Computed values

PdCu2In2 (R-3m, #166) / DFT-HSE06 / mean atomic volume: 16.4 Å^3/atom
Mn4FeGa (C2/m, #12) / DFT-r2SCAN (remark: doubtful) / mean atomic volume: 14.1 Å^3/atom
CoFe (C2/m) / MEAM (force field) / mean atomic volume: 11.5 Å^3/atom; vs experiment: CoFe (Pm-3m): volume 11.66 Å³/atom (diffraction)
ReW2S6 (Cm, #8) / r²SCAN+D3(BJ) / mean atomic volume: 17.9 Å^3/atom
ZrTiO4 (I41md, #109), at 9 GPa / DFT-PBEsol / mean atomic volume: 11.1 Å^3/atom
AuSbO2 (R-3m, #166), -1% biaxial strain parallel to (0001) / MS1 / mean atomic volume: 17.2 Å^3/atom
CdI2-type ZrTe2, uniaxial strain ε = -0.8% along [1-100] / r²SCAN+D3(BJ) / mean atomic volume: 30.6 Å^3/atom
MnFe3Co2 (Pm, #6) / DFT-PBEsol / mean atomic volume: 11.0 Å^3/atom